Simulation summary

rock-salt MgO, under uniaxial strain of +1.6% in the [001] direction by PBEsol (remark: without LO-TO splitting) → highest zone-center phonon frequency 406 cm⁻¹ [experiment: unstrained MgO (rocksalt, Fm-3m): highest zone-centre phonon = 396 cm⁻¹ (single crystal, 300 K, infrared spectroscopic ellipsometry)]